Calculated properties

LDA gives MoCu intermetallic (Pnma) a density of states N(E) averaged over approximately E$_F$ ± 0.4 eV of 0.692 states/eV per atom.

PBEsol+DMFT gives Cr2PdSe6 (P-31m) (at 2 GPa) a largest paramagnetic-state d-shell local moment at long times of 2.744 Bohr magnetons and a max. d-shell μ$_{inst}$ of 3.090 Bohr magnetons.

PBEsol predicts that BeCdZnSe3 (Imm2) (-3.6% uniaxial strain along [010]) has an atomic volume of 22 A^3/atom.

r2SCAN gives HfTiNbN$_3$ (hafnium titanium niobium nitride) (P3m1) a density of states N(E) averaged over approximately E$_F$ ± 0.2 eV of 0.372 states/eV per atom.

AM05 gives Mn$_4$HgGaC$_2$ (manganese mercury gallium carbide) (P-6m2) (NSP calculation) (remark: doubtful: it includes the strain energy of another functional's geometry) an energy difference ΔE with respect to the ferromagnetically initialised state of 170.5 meV per Mn atom.

HSE06+D3(BJ) gives C$_{14}$H$_6$Br$_2$O$_2$ (P-1) (at 2 GPa) an atomic volume of 10 A^3/atom. As measured, C14H6Br2O2 (P-1) at ambient pressure has a volume of 11.91 Å³/atom (100 K, diffraction).

optB88-vdW predicts that Ti$_2$TaSn intermetallic (P4$_2$/mmc) ((001)-plane biaxial strain: -2%) has a density of states N(E) averaged over approximately E$_F$ ± 0.2 eV of 1.630 states/eV per atom.

r2SCAN predicts that Ti$_2$NbAl$_5$ intermetallic (I4/mmm) has an atomic volume of 16 A^3/atom.

PBEsol predicts that Cd$_2$TeSO$_8$ (P-4m2) (at 1 GPa) (remark: doubtful: the cell may not be fully relaxed) has a length of lattice vector a of 6.115 Å, a c-axis lattice parameter of 8.555 Å, a mass density of 2.660 g/cm^3, a mean distance to the closest neighbouring atom of 1.716 Å, a min. Cd–1NN distance of 2.098 Å and a distance from Cd to its farthest first-shell neighbor of 2.112 Å.

PET-OMat-S (machine-learned potential) gives Sc5RhAu4 (P4/mmm) a B$_0$ of 109 GPa.

HSE06+D3 predicts that Al2SeSCl2 (Pm) (-2.4% uniaxial strain along [010]) has a calculated minimum direct band gap of 4.759 eV, a median photon energy hν for optical transitions of 8.906 eV, an elastic strain energy of 3.579 meV atom⁻¹ and a longitudinal stress in uniaxial tension (+) or compression (−) of -1.917 GPa.

SevenNet-0 (machine-learned potential) gives SrCuF4 (I4/mcm) an atomic volume of 15 A^3/atom. Experimentally, it has a volume of 14.16 Å³/atom (diffraction).

r2SCAN+rVV10 predicts that C$_8$H$_{18}$N$_4$O$_6$ (P2$_1$/c) (at 0.5 GPa) has a hole effective mass (harmonic mean over directions) of 5.572 m_e.

PBEsol gives KNaSrCaI$_6$ (R3) (ε_[11-20] = -2%, uniaxial) a length of lattice vector a of 8.245 Å, a c-axis lattice parameter of 21.80 Å, a mass density of 3.745 g/cm^3, a mean distance to the closest neighbouring atom of 3.158 Å, a min. K–1NN distance of 3.376 Å and a distance from K to its farthest first-shell neighbor of 3.569 Å.

r2SCAN predicts that SrCu$_3$InTe$_4$ (strontium copper indium telluride) (Ama2) has an E$_{form}$ of -0.6 eV atom⁻¹.

BEEF-vdW gives LiYbMn$_2$P$_2$ (lithium ytterbium manganese phosphide) (P-3m1) (remark: not the ground state; doubtful: differences from other cells or methods may come from unequal k-meshes, smearings or other settings) an E$_{form}$ of -0.7 eV atom⁻¹.